Calculated properties

Within HSE06, neutral indium on the phosphorus site (site 2 of 5) in AlIn5P5Sb (P3m1, no. 156) (48-atom cell) (remark: doubtful: the moment doesn't fit the electron count, so bands are partly filled on this k-mesh) is found to have a computed highest occupied to lowest unoccupied eigenvalue gap of 0.000 eV, a net magnetic moment of the simulation cell (spin only) of 1.5 μB and a maximum spin magnetic moment on a single atom of 0.244 μB.
Within r²SCAN, Cu2Sc2Si3 (P21/m, no. 11) is found to have a lattice constant a of 3.959 Å, a length of lattice vector b of 6.429 Å and a unit cell dimension c of 8.657 Å.
Within HSE06, the AgAuMgSr(11-20) surface (R3m, no. 160) (11.7 Å film) (remark: doubtful: it includes the strain energy of another functional's geometry) is found to have a specific surface energy of 0.71 J/m².
Within GGA-PBEsol, the (110) surface of Ba2SeTe (P4/mmm) (6.8 Å film) is found to have a VBM depth below vacuum of 4.35 eV.
Within HSE06, a (010) film of SrWO4 (about 12 Å thick (on the ordered crystal's own axes), with S for the outermost O) is found to have a computed lowest direct bandgap of 2.903 eV.
Within LDA, neutral molybdenum on the aluminum site (site 5 of 5) in Al9NiMo2 (P1, no. 1) (36-atom cell, from the pure elements) (remark: doubtful: it includes the strain energy of another functional's geometry) is found to have a formation energy of 0.65 eV.
Cs2PdI2Cl4 (I4/mmm) was studied in PET-OMat-S (machine-learned potential), where its atomic volume equals 35.3 Å³/atom. Experimentally, it has a volume of 33.15 Å³/atom (diffraction).
Ni substituting for Pt (site 3 of 5) in Mg3Pt12Bi (P4/mmm) (1 in 24) was studied in PET-OMat-S (machine-learned potential), where its substitutional energy equals 0.50 eV.
Within r2SCAN+D3(BJ)-ATM, the neutral oxygen interstitial in ZrKF5 (Immm, no. 71) (28-atom cell) (remark: doubtful) is found to have a computed max. energy gap near E_F of 4.255 eV and a computed highest occupied to lowest unoccupied eigenvalue gap of 4.255 eV.
An oxygen atom occupying a nitrogen lattice site in AgRhBa2N (P4/mmm, no. 123) (1 in 6) was studied in GGA-PBEsol, where its N(E) within ~0.4 eV of E_F equals 0.401 states/eV per atom.
The (110) surface of Sc5Pt4Ga (P4/mmm) (9.3 Å film) was studied in vdW-DF-C09, where its vacuum work function equals 3.39 eV.
Within r²SCAN, the PtRh2(0001) surface (P-3m1, no. 164) (19.9 Å film) is found to have a vacuum work function of 5.25 eV.
A neutral magnesium vacancy in AlAu5Mg (P4/mmm, no. 123) (28-atom cell, from the pure elements) was studied in r²SCAN (remark: doubtful), where its formation energy equals 2.05 eV.
Within GGA-PBEsol, BaSr2Cu (R3m) is found to have a N(E) within ~0.4 eV of E_F of 1.047 states/eV per atom.
Within GGA-PBEsol, Zn substituting for Cu in LuCu2O4 (I41/a) (1 in 8) is found to have a lattice constant a of 5.560 Å, a unit cell dimension c of 9.487 Å, an average nearest-neighbor distance at the 4-coordinate dopant site of 1.989 Å and an atomic volume change ΔΩ/Ω_0 of 0.647 %.
Within GGA-PBEsol, AlCo2Zr2 (Immm, no. 71) is found to have a N(E) within ~0.4 eV of E_F of 0.915 states/eV per atom.